First-principles data

According to PBE, Ni₃FeSi₂ [P3̄m1] (under 6 GPa pressure) has a relative change in volume ΔV/V0 of -2.834 %.

At the PET-OMat-S (machine-learned potential) level, Pt₃Co₂Fe₂ [I4mm] shows a lowest zone-center optical phonon frequency (negative if imaginary) of 57.00 cm-1.

According to rigid-ion Morse (force field), ordered Sn₀.₄Si₀.₆O₂ [C2] has a lowest zone-center optical phonon frequency (negative if imaginary) of 33.56 cm-1.

According to PBEsol+U, ErTa [P-6m2] has a N(E) within ~0.2 eV of EF of 1.039 states/eV per atom, a mean Fermi velocity ⟨vF⟩ of 3.125 10⁵ m/s, a DOS spin polarization near EF of -6.33 % and a largest local spin magnetic moment μ_spin of 2.992 Bohr magnetons.

At the PBE level, TaLi₂SbO₆ [R3̄] shows an electron effective mass m* of 0.63 mₑ.

At the PBE level, NbAlPbLaO₆ [F4̄3m] ((111) plane strained biaxially by -1%) shows a N(E) within ~0.2 eV of EF of 0.531 states/eV per atom, a strain energy per atom of 1.502 meV per atom and an average in-plane stress (σxx + σyy)/2 (tensile > 0) of -2.184 GPa.

In experiments on ZrN (Fm-3m), the C44 is 138 GPa (rock salt), the Poisson's ratio is 0.25 and the Debye temperature is 515 K (B1, calorimetric, computed per mole of metal atoms only, low-temperature specific heat). According to LDA, B1 zirconium mononitride has a C44 of 127.6 GPa, a polycrystalline Poisson's ratio ν (Hill average) of 0.252, a longitudinal sound velocity vl (polycrystalline) of 8.236 km s⁻¹, an isotropic aggregate VS of 4.746 km s⁻¹ and a θD from elastic constants of 692.6 K.

According to PBE, Ni₂RuGe [Fm3̄m] (cell parameters taken from RuNi₂Cd) has a net spin moment of 0.4 μ_B/atom.

At the r2SCAN+rVV10 level, NbTiN₂ [P4/mmm] (-2.4% (001) biaxial strain, out-of-plane dimension fixed) shows a N(E) within ~0.2 eV of EF of 0.417 states/eV per atom and a mean Fermi velocity ⟨vF⟩ of 8.315 10⁵ m/s.

In the lab, NaFeO2 (Pna21) shows a volume of 13.60 Å³/atom (diffraction). At the PBE level, sodium ferrite [C2/m] shows a cell volume per atom of 11 Å^3/atom.

At the PBE level, a sheet of InSbSeTe2 (on the lattice of BiSbSeTe2) shows a mean distance to the closest neighbouring atom of 2.872 angstrom, a thickness between the outermost atoms of 6.807 angstrom and a mean distance between the indium site and the 6 closest atoms of 2.942 angstrom.

According to r2SCAN, Ag₂SrO₂ [I4₁/amd] has a unit-cell parameter a of 5.613 angstrom, a lattice parameter c of 10.59 angstrom, a theoretical density of 6.677 g/cm^3 and a mean distance to the closest neighbouring atom of 2.157 angstrom.